Simulation summary

Crystal, Symmetry, Case, Theory, Result, expt.
triclinic Cs2KP7, P1, -, r2SCAN+rVV10, volumetric mass density 2.75 g/cc; cohesive energy 3.23 eV/atom, -
hexagonal CsScI3, P63/mmc, -, r2SCAN+rVV10, volumetric mass density 4.72 g/cc; total DOS at the Fermi energy 0.41 per eV per atom, -
K2VAs2, Ibam, "double counting: fixed, kelvin: 600", PBEsol+DMFT at 600 K with a fixed double counting, magnetic-ion share of the DMFT DOS at the gap edge where that share is smaller (0 if gapless or if a wide band sets the gap) 0.0 %, -
cubic V2MnFe, Fm-3m, -, DFT-r2SCAN, E_f -0.2 eV/atom, -
orthorhombic SrB2O4, Pbcn, -, DFT-r2SCAN, mean atomic volume 12 Å³ per atom, "volume = 12.26 Å³/atom (293 K, diffraction)"
orthorhombic CuF2, Pbca, -, DFT-PBEsol, frontier d-band width W 1.26 eV; largest transfer integral within the frontier d-band manifold 0.133 eV; effective lattice dimensionality set by the strong intersite hopping amplitudes 2; frontier d-level spread 0.00 eV, -
monoclinic CsClO4·H2O, P21, -, r2SCAN+rVV10, E_f -0.9 eV/atom, -
monoclinic RbAlTe2, C2/c, -, DFT-PBE, E_f -0.8 eV/atom, -
hexagonal Ti2CBi, P63/mmc, -, DFT-r2SCAN, computed energy band gap 0.0 eV, -
Pt4Se3Cl2, I-4m2, -, r2SCAN+rVV10, volumetric mass density 9.21 g/cc; signed distance to the hull of all other phases (positive above) 33 meV per atom; cohesive energy 4.34 eV/atom, -
orthorhombic PbSbO2Cl, Cmcm, -, r2SCAN+rVV10, mean atomic volume 19 Å³ per atom, volume = 18.69 Å³/atom (diffraction)
orthorhombic Na2GeOS2, Cmc21, -, DFT-r2SCAN, E_f -1.3 eV/atom, -